Calculated properties

At the PBEsol level, GaN3Sc2 (space group Pmmn) shows a volume of 10.6 Å³/atom. According to HSE06, AlMgSn2Sr (space group I-4m2) has a density of states within about 0.2 eV of the Fermi level of 0.294 states/eV per atom. According to HSE06, tin disulfide (SnS2) (space group Fd-3m) (-3.6% uniaxial deformation along [001]) has a computed smallest direct gap of 2.013 eV, an energy relative to the unstrained cell of 4.923 meV/atom and a uniaxial stress, positive in tension of -1.796 GPa. As measured, unstrained SnS2 (P-3m1) has a smallest direct gap of 2.88 eV (optical measurement). According to TM, CGeHfZr (space group P-6m2) has a density of states within about 0.2 eV of the Fermi level of 0.341 states/eV per atom. According to MACE-MPA-0 (machine-learned potential), CoPdSn4 (space group P4/mmm) has a formation energy of -0.23 eV/atom. At the r²SCAN level, Ruddlesden-Popper F7K3Zn2 (ε_biax = +2.4% in the (100) plane, all other strains zero) (remark: without LO-TO splitting) shows a highest zone-center phonon frequency of 418 cm-1. According to PBEsol, O2Y (space group C2/m) (remark: without LO-TO splitting) has a highest zone-center phonon frequency of 887 cm-1. At the r²SCAN level, GaAlB2As4 (space group Amm2) shows a formation energy of -0.11 eV/atom. According to evGW0@PBEsol, wurtzite indium phosphide (space group P6_3mc) (-3% (10-10) biaxial strain) has a computed band gap of 1.39 eV. Measurements on InP (P63mc) find a band gap of 1.42 eV (nanostructure, 300 K, photoluminescence). At the PBEsol level, BiLaO2Se (space group I4mm) shows a computed band gap of 1.48 eV. At the r²SCAN level, GaIrSrTi (space group F-43m) shows a formation energy of -0.18 eV/atom. At the PBEsol level, LiBa2AgAs2 (space group P-6m2) shows a formation energy of -0.91 eV/atom.